According to GW (G0W0@HSE06), HfSn4S7Se3 (space group P3m1) has a theoretical E_gap of 1.6 eV.
At the vdW-DF-cx level, orthorhombic NiZrAs (space group Cmcm) shows a theoretical E_gap of 0.0 eV.
According to r2SCAN meta-GGA, cadmium silicon phosphide chalcopyrite (-1.6% uniaxial strain along [110]) has a theoretical E_gap of 1.7 eV. Measurements on unstrained CdSiP2 (I-42d) find a band gap of 2.2 eV.
At the DFT-LDA level, tetragonal Ag2ScO4 (space group I4_1/a) shows a theoretical E_gap of 0.0 eV.